Simulation summary

| Formula | Space group | System | Method | Remark | Result | expt. |
|---|---|---|---|---|---|---|
| Ti$_3$TaS$_8$ | P$\bar{3}$m1 | - | GFN1-xTB (tight binding) | doubtful: it relaxed to a cell whose proportions differ from the given one's by over 8% | volume 16.9 Å³ per atom | - |
| ordered In$_{0.5}$Ga$_{0.5}$AlS$_3$ | R3 | - | PBE | - | volume 19.1 Å³ per atom | - |
| MoTiSe$_3$Te | P3m1 | - | PBE | doubtful: it includes the strain energy of another functional's geometry | formation energy -0.69 eV per atom | - |
| Hf5NbN6 | C2/m | -2% uniaxial strain along [100] | MACE-MPA-0 (machine-learned potential) | - | energy relative to the unstrained cell 4.857 meV/atom; uniaxial stress, positive in tension -6.828 GPa | - |
| ordered Sr$_{0.5}$Ca$_{0.5}$RuO$_3$ | I$\bar{4}$2m | - | MACE-MPA-0 (machine-learned potential) | without LO-TO splitting | highest zone-center phonon frequency 620 cm⁻¹ | - |
| hexagonal MnSb | - | - | SevenNet-0 (machine-learned potential) | - | formation energy -0.03 eV per atom | formation enthalpy -27.2 kJ/mol (hexagonal, 298 K) |
| Ti$_2$ZnNiO$_6$ | R3 | - | SevenNet-0 (machine-learned potential) | - | bulk modulus 157 GPa | - |
| AlAgO$_2$ | R3m | at 4.5 gigapascals | HSE06@PBE | - | calculated band gap 2.44 eV | AlAgO2 (Pna21) at ambient pressure: band gap 2.8 eV (powder) |
| Bi3AlO6 | R3 | - | PBE | - | formation energy -1.52 eV per atom | - |
| GaTaO4 | C2 | - | MACE-MPA-0 (machine-learned potential) | without LO-TO splitting | highest zone-center phonon frequency 926 cm⁻¹ | - |
| Al$_2$BiGaO$_6$ | Pm | - | PBEsol | - | calculated band gap 2.35 eV | - |
| ordered InTe$_{0.5}$Se$_{0.25}$S$_{0.25}$ | P3m1 | ordered, space group P3m1, 0% unlike pairs | PET-OMAD-S+D3(BJ) (machine-learned potential) | - | volume 29.2 Å³ per atom | - |